DFT-r2SCAN gives lead lanthanum telluride (PbLa2Te4) [I-42d, tetragonal] a calculated band gap of 1.6 eV.
DFT-r2SCAN predicts that the (102) surface of manganese iridium silicide (MnIrSi) [Pnma, orthorhombic] has a work function of 4.4 eV.
DFT-r2SCAN gives Ni3B (trinickel boride) [Pnma, orthorhombic] a volume of 9 Å³/atom. Experimentally, Ni3B (Pnma) has a volume of 9.48 Å³/atom (293 K, diffraction).
r2SCAN+rVV10 gives RhCd7Ag16Ge8Te8Se24 [P1, triclinic] a largest atomic moment of 0.53 μB, a magnetisation of 0.00 T and a lead of parallel spins over the best other order of -3 meV per magnetic atom.
DFT-r2SCAN gives silver vanadium rhenium fluoride (Ag8V7ReF48) [R-3, rhombohedral] a calculated band gap of 0.2 eV.
DFT-r2SCAN gives the (110) surface of Ag24Sb7CS32 [Cm, monoclinic] a surface energy of 0.2 J/m2.
DFT-r2SCAN predicts that the (201) surface of LiSr2Ge2 [P4/mbm] (remark: on (201), N next to Li and Sr, H to Ge and Sr) has a barrier to splitting adsorbed NH3 in r2SCAN of 0.51 eV and a transition-state energy for splitting NH3 in r2SCAN of -0.197 eV.
DFT-r2SCAN predicts that hafnium iron silicide (Hf6Fe16Si7) [Fm-3m, cubic] has a bulk modulus of 160 GPa.